monoclinic Bi3GaO6 [P2_1/c, #14] / DFT-HSE06 / theoretical band gap: 3.14 eV
monoclinic barium zirconium sulfide [Cc, #9] / r²SCAN+rVV10 / theoretical band gap: 0.52 eV; vs observed: BaZrS3 (orthorhombic perovskite, Pnma): band gap = 1.96 eV (single crystal, 80 K, photoluminescence)